At the PBEsol level, the (11$\bar{2}$0) surface plane of Ti$_{2}$HfC$_{2}$N (space group P3m1, trigonal) (4.7 Å thick layer) shows a vacuum work function of 3.8 eV.
According to r2SCAN, a neutral Cr vacancy in CrCo7 (space group Fm-3m) (32-atom cell) has an average displacement of first-nearest-neighbor atoms away from the defect site of -0.063 Å and a largest displacement of a host atom of 0.063 Å.
According to SG4, a neutral niobium vacancy defect (site 1 of 2) in Nb$_{4}$Ta$_{2}$C$_{3}$N$_{3}$ (space group P$\bar{3}$m1, trigonal) (48-site supercell, all Δμ = 0 relative to the elemental phases) (remark: doubtful: it includes the strain energy of another functional's geometry) has a defect formation enthalpy ΔH$_{f}$ of 3.3 eV.
According to HSE06, ZrAg$_{2}$Cl$_{6}$ (space group R$\bar{3}$, rhombohedral) has an enthalpy of formation of -1.4 eV/atom.
At the HSE06 level, AuAsTe (space group P$\bar{1}$, triclinic) shows a calculated VBM–CBM gap of 0.0 eV.
According to HSE06, Cd substituting for Pd (site 2 of 3) in SrPd12 (space group Immm) (1 in 24) has a mean density of states in a window of roughly ±0.4 eV centred on E$_{F}$ of 0.789 states/eV per atom.
At the r2SCAN level, the (110) surface plane of InBN$_{2}$ (space group I$\bar{4}$2d, tetragonal) (7.9 Å thick layer) shows an E$_{vac}$ − E$_{VBM}$ of 5.1 eV.
According to HISS, Sn$_{4}$Ni$_{2}$Co (space group R$\bar{3}$m, rhombohedral) has a mean density of states in a window of roughly ±0.4 eV centred on E$_{F}$ of 0.333 states/eV per atom.
According to r2SCAN, the (001) surface of WRh2 (space group I41/amd) (11.5 Å film) has a vacuum work function of 5.0 eV.
At the r2SCAN level, the (11-20) surface of CdSnO3 (space group R3c) (11.1 Å film) shows a calculated VBM–CBM gap of 1.2 eV. As measured, bulk CdSnO3 (Pnma) has an optical gap of 3.0 eV (at an unstated temperature).
At the PBEsol level, a zinc atom occupying a cobalt lattice site in AlCo$_{4}$Fe$_{3}$ (space group P4/mmm, tetragonal) (substituted fraction x = 1/16) shows a substitution energy E$_{sub}$ of 0.7 eV.
According to PBEsol, NbTaSnO$_{6}$ (space group Cm, monoclinic) has a mean atomic volume of 14 Å³ per atom.
At the PBEsol level, InAu$_{2}$Mg$_{3}$ (space group P4/mmm, tetragonal) shows a mean density of states in a window of roughly ±0.2 eV centred on E$_{F}$ of 0.340 states/eV per atom.
At the AM05 level, GeSiO4 (space group Pmmm) (remark: doubtful: it includes the strain energy of another functional's geometry) shows an enthalpy of formation of -2.1 eV/atom.
According to PBEsol, Mo$_{13}$W$_{2}$ (space group P$\bar{1}$, triclinic) (remark: without LO-TO splitting) has a highest phonon wavenumber at q = 0 (without LO–TO splitting) of 253 cm-1.
According to r2SCAN, the (100) surface of TiTaMo4 (space group Cmmm) (8.9 Å film) has a vacuum work function of 4.5 eV.
At the LDA level, Y$_{4}$LaSe$_{5}$ (space group R$\bar{3}$m, rhombohedral) shows a mean density of states in a window of roughly ±0.4 eV centred on E$_{F}$ of 0.488 states/eV per atom.
According to HSE12s, a ruthenium atom occupying an iron lattice site in FeAgF$_{4}$ (space group Cmcm, orthorhombic) (substituted fraction x = 1/6) (remark: not the ground state; doubtful) has a calculated largest gap near E$_{F}$ of 2.872 eV.
At the HSE06 level, the (100) surface plane of ZrCo$_{2}$Ge$_{2}$ (space group I4/mmm, tetragonal) (3.8 Å thick layer) shows a calculated VBM–CBM gap of 0.0 eV.
According to PBEsol, a tin atom occupying a tellurium lattice site in beryllium telluride (space group F$\bar{4}$3m, cubic) (substituted fraction x = 1/27) has a total spin magnetic moment of the cell of 2 μB and a maximum spin magnetic moment on a single atom of 0.302 μB.
At the BEEF-vdW level, a zinc atom occupying a copper lattice site in Cu$_{2}$Au$_{4}$Sr$_{3}$ (space group C2/m, monoclinic) (substituted fraction x = 1/6) (remark: doubtful: it includes the strain energy of another functional's geometry) shows a substitution energy E$_{sub}$ of -0.3 eV.
At the AM05 level, a bismuth atom occupying a manganese lattice site in manganese aluminum (space group P4/mmm, tetragonal) (dopant: Bi, 25%) shows a mean density of states in a window of roughly ±0.4 eV centred on E$_{F}$ of 0.677 states/eV per atom, a spin polarisation near the Fermi level of -35.79 %, a total spin magnetic moment of the cell of 7.826 μB and a maximum spin magnetic moment on a single atom of 2.742 μB.
According to HSE06, Tl$_{3}$Cs$_{2}$Cl$_{5}$ (space group C2/m, monoclinic) has a calculated min. direct gap of 3.961 eV.
According to PBEsol+SOC, a lutetium atom occupying a manganese lattice site in manganese monoboride (space group Cmcm, orthorhombic) (dopant: Lu, 25%) has a mean density of states in a window of roughly ±0.4 eV centred on E$_{F}$ of 0.642 states/eV per atom, a total spin magnetic moment of the cell of 5.198 μB, a maximum spin magnetic moment on a single atom of 2.148 μB and a maximum absolute local orbital moment of 0.024 μB.